Simulation summary

## Pt₂NiCu₃ [P3̄m1, trigonal], +2% isotropic strain within the (0001) plane
EAM (force field) results
strain energy per atom: 7.767 meV per atom
avg. in-plane stress (+ = tension): 4.797 GPa

## Mg₇Zr [Fm3̄m, cubic]
EAM (force field) results
remark: without LO-TO splitting
maximum zone-center phonon frequency (no LO-TO splitting): 300 cm⁻¹

## Zn2Al3 [C2/m], +2% biaxial strain in the (100) plane, other dimensions held
MACE-MPA-0 (machine-learned potential) results
strain energy per atom: 5.794 meV per atom
avg. in-plane stress (+ = tension): 2.723 GPa

## 4H-Ag [P63/mmc], started as P63/mmc
SCAN results
D(E) averaged from about 0.2 eV below to about 0.2 eV above EF: 0.260 states/eV per atom
mean Fermi speed: 14.26 10⁵ m/s

## Ni3Ag2CuSn2 [Pmm2], +2% biaxial strain in the (001) plane
PBEsol results
D(E) averaged from about 0.2 eV below to about 0.2 eV above EF: 0.493 states/eV per atom
strain energy per atom: 1.732 meV per atom
avg. in-plane stress (+ = tension): 0.687 GPa

## ScGaO3 [R3c]
GLLB-SC results
average electron effective mass: 0.49 m₀

## Co₃NiCu₃Ag [P6̄m2, hexagonal]
PET-OMat-S (machine-learned potential) results
lowest q = 0 optical phonon frequency ν_opt (minus sign if imaginary): 82.82 cm⁻¹

## gahnite (Al₂ZnO₄)
PBE results
V/N: 9.8 Å^3/atom
experiment: volume = 9.46 Å³/atom (diffraction)

## TiNbVN₃ [Imm2, orthorhombic], [100]–[001] shear strain: +2.25%
r2SCAN results
calculated bandgap: 0.00 eV

## BaSi2 [P4332]
LDA results
remark: doubtful: it includes the strain energy of another functional's geometry
total energy with respect to the Pnma structure: -40.14 meV per atom

## Fe₂Co₂N [P4/mmm, tetragonal], under 10 GPa pressure
SevenNet-l3i5 (machine-learned potential) results
V/N: 9.6 Å^3/atom

## TaNbO₅ [P2/m, monoclinic]
PBEsol results
d_min(Nb–first shell): 1.898 Å
maximum first-shell bond length around niobium: 2.210 Å